{"formula": "GaHf₂GeTe₂", "sg": "P-4m2, #115", "xc": "DFT (r2SCAN)", "volume [Å³ per atom]": 21}
{"formula": "CsScSnSe₄", "sg": "Pmma, #51", "xc": "r2SCAN+rVV10", "volume [Å³ per atom]": 32}
{"formula": "OsB2", "sg": "R-3m", "xc": "DFT (r2SCAN)", "volume [Å³ per atom]": 9, "lab value": "OsB2 (Pmmn): volume 9.18 Å³/atom (diffraction)"}
{"formula": "Li₂BaAs₂", "sg": "I4/mmm, #139", "xc": "DFT (r2SCAN)", "volume [Å³ per atom]": 22}
{"formula": "Na₂Mo₃As₃", "sg": "P-6m2, #187", "xc": "r2SCAN+rVV10", "volume [Å³ per atom]": 21}
{"formula": "Ga₄SnS₄", "sg": "Pa-3, #205", "xc": "r2SCAN+rVV10", "volume [Å³ per atom]": 22}
{"formula": "demicheleite-(Br) (bismuth sulfobromide)", "sg": "Pnma, #62", "xc": "rev-vdW-DF2", "volume [Å³ per atom]": 27, "lab value": "volume 26.00 Å³/atom (diffraction)"}
{"formula": "Zr₆PbBi", "sg": "Pm-3, #200", "xc": "DFT-PBEsol", "volume [Å³ per atom]": 22}
{"formula": "ThUOs₄", "sg": "F-43m, #216", "xc": "DFT (r2SCAN)", "volume [Å³ per atom]": 18}
{"formula": "K₂SnH₂S₃", "sg": "Cm, #8", "xc": "r2SCAN+rVV10", "volume [Å³ per atom]": 23}
{"formula": "glaserite-type Tl2MoO4", "sg": "P-3m1", "xc": "DFT (r2SCAN)", "volume [Å³ per atom]": 20, "lab value": "volume 19.68 Å³/atom (350 K, diffraction)"}
{"formula": "Rb₂TlSn₃F₉", "sg": "Amm2, #38", "xc": "DFT (r2SCAN)", "volume [Å³ per atom]": 22}
{"formula": "GaAlTe₃", "sg": "Cc, #9", "xc": "DFT (r2SCAN)", "volume [Å³ per atom]": 32}
{"formula": "ThCoSi", "sg": "I4₁md, #109", "xc": "DFT-PBEsol", "volume [Å³ per atom]": 19}
{"formula": "CaPd₂Ga", "sg": "Fm-3m, #225", "xc": "DFT-PBEsol", "volume [Å³ per atom]": 17}
{"formula": "LiLuRh₂", "sg": "Fm-3m, #225", "xc": "DFT-PBEsol", "volume [Å³ per atom]": 15}
{"formula": "YNb₂Si₂C", "sg": "P4/mmm, #123", "xc": "r2SCAN+rVV10", "volume [Å³ per atom]": 17}
{"formula": "Ba₂AuTl", "sg": "P4/mmm, #123", "xc": "DFT (r2SCAN)", "volume [Å³ per atom]": 35}
{"formula": "ScRhPdSn₂", "sg": "P3m1, #156", "xc": "DFT (r2SCAN)", "volume [Å³ per atom]": 20}
{"formula": "Ni2IrZnN", "sg": "P4/mmm", "xc": "DFT (r2SCAN)", "volume [Å³ per atom]": 11}
{"formula": "MgPtPb", "sg": "F-43m, #216", "xc": "r2SCAN+rVV10", "volume [Å³ per atom]": 22}
{"formula": "zirconium tritelluride (ZrTe₃)", "sg": "Cmcm, #63", "xc": "vdW-DF3-opt2", "volume [Å³ per atom]": 28, "lab value": "ZrTe3 (P21/m): volume 28.95 Å³/atom (293 K, diffraction)"}
{"formula": "LiYAl₂", "sg": "F-43m, #216", "xc": "DFT (r2SCAN)", "volume [Å³ per atom]": 19}
{"formula": "ScMoB3", "sg": "Cmcm", "xc": "DFT (r2SCAN)", "volume [Å³ per atom]": 10}